Computed values

crystal & space group & case & functional & remark & result & lab value \\
\hline
Co$_{2}$Ag$_{2}$Cu$_{3}$ & I4mm & - & r²SCAN+rVV10 & - & average DOS within approximately ±0.2 eV of the Fermi level 0.503 states/eV per atom; degree of spin polarisation around E$_{F}$ -48.19 %; maximum local spin moment 2.072 μ_B & - \\
Cu$_{5}$PdNi$_{2}$ & I4/mmm & - & EAM (force field) & - & atomic volume 12.0 Å3/atom & - \\
Ti$_{3}$Co$_{5}$Al$_{4}$ & Pmm2 & - & DFT-r2SCAN & doubtful: it includes the strain energy of another functional's geometry & formation energy from the elements -0.38 eV per atom & - \\
CrPt$_{4}$ & I4/m & - & SevenNet-l3i5 (machine-learned potential) & not the ground state & atomic volume 15.1 Å3/atom & - \\
Zn$_{2}$Pd$_{6}$B & Fm$\bar{3}$m & - & DFT-PBEsol & - & atomic volume 13.8 Å3/atom & - \\
KAgO$_{2}$ & Pmmm & -1% biaxial strain in the (001) plane & DFT-r2SCAN & - & harmonic mean of the directional hole effective masses 1.699 m0; strain-induced change in total energy 1.573 meV atom⁻¹; mean in-plane stress (negative in compression) -1.402 GPa & - \\
Ru4Cu & Immm & -2.4% biaxial strain in the (001) plane & PET-OMat-S (machine-learned potential) & - & strain-induced change in total energy 25.09 meV atom⁻¹; mean in-plane stress (negative in compression) -12.81 GPa & - \\
LaNiO3 & Imma & - & DFT-r2SCAN & - & formation energy from the elements -2.50 eV per atom & - \\
Pt$_{4}$NiCu$_{3}$ & P4/mmm & -1.5% uniaxial strain along [100] & DFT-PBEsol & - & average DOS within approximately ±0.2 eV of the Fermi level 0.963 states/eV per atom; degree of spin polarisation around E$_{F}$ -24.63 %; maximum local spin moment 0.762 μ_B; strain-induced change in total energy 1.466 meV atom⁻¹; tension-positive uniaxial stress -2.200 GPa & - \\
MgY$_{2}$Cu$_{2}$ & P4/mbm & - & DFT-PBEsol & - & average DOS within approximately ±0.2 eV of the Fermi level 1.019 states/eV per atom & - \\
Li$_{4}$NiN$_{2}$ & Immm & - & DFT-r2SCAN & not the ground state & magnetic moment per atom 0.29 Bohr magnetons per atom & - \\
SrLaSn$_{4}$ & P2/m & - & DFT-r2SCAN & - & average distance from the La site to its 6 nearest neighbors 3.321 angstrom & - \\
CoAg & R$\bar{3}$m & spins ferromagnetic & rSCAN & - & average DOS within approximately ±0.4 eV of the Fermi level 0.623 states/eV per atom; degree of spin polarisation around E$_{F}$ -59.93 %; maximum local spin moment 1.977 μ_B & - \\
C$_{10}$H$_{10}$Cl$_{2}$HgN$_{6}$O$_{2}$ & P$\bar{1}$ & at 1.5 GPa & rVV10 & - & atomic volume 10.2 Å3/atom & C10H10Cl2HgN6O2 (P-1) at ambient pressure: volume 11.54 Å³/atom (298 K, diffraction) \\
Ba$_{3}$SnHf$_{2}$O$_{9}$ & P4/mmm & at 1.5 GPa & DFT-r2SCAN & doubtful: two programs disagree under PBEsol & harmonic mean of the directional hole effective masses 1.347 m0 & - \\
Ni2In & Fd-3m & - & rSCAN & doubtful: it includes the strain energy of another functional's geometry & formation energy from the elements -0.02 eV per atom & - \\
AgAuGeO$_{2}$ & C2/c & on the lattice of AgAuSnO2 & WC & - & harmonic mean of the directional hole effective masses 0.648 m0 & - \\
Co$_{6}$BGa$_{2}$ & P$\bar{6}$2m & no spin & PBEsol+SOC & - & average DOS within approximately ±0.2 eV of the Fermi level 1.815 states/eV per atom; E − E(FM start) 60.10 meV per Co atom & - \\
Ti5CrMn6 & Immm & - & MACE-MPA-0 (machine-learned potential) & - & atomic volume 12.9 Å3/atom & - \\
C$_{2}$I$_{4}$O$_{2}$Pt$_{2}$ & C2/c & -0.8% biaxial strain in the (010) plane & rVV10 & doubtful & m$_{e}$* 1.39 m0 & - \\
Tl$_{2}$MnSnTe$_{4}$ & I$\bar{4}$2m & - & DFT-HSE06 & - & theoretical VBM–CBM gap 1.10 eV & - \\
SbAlB$_{2}$P$_{4}$ & P3m1 & - & DFT-r2SCAN & - & theoretical density 3.531 g/cm^3; average distance from each atom to its closest neighbor 2.145 angstrom; unit-cell parameter a 3.360 angstrom; c lattice constant 14.16 angstrom; average distance from the Sb site to its 4 nearest neighbors 2.753 angstrom & - \\
CaPbMo$_{2}$O$_{8}$ & I$\bar{4}$ & - & DFT-PBEsol & - & refractive index at a wavelength of 193 nm 2.504; polarization-averaged long-wavelength refractive index 2.197; signed birefringence (n$_{ε}$ − n$_{ω}$) -0.056 & - \\
Ti$_{4}$AuAsO$_{2}$ & P$\bar{6}$m2 & - & RPA@r²SCAN & - & formation energy from the elements -1.51 eV per atom & - \\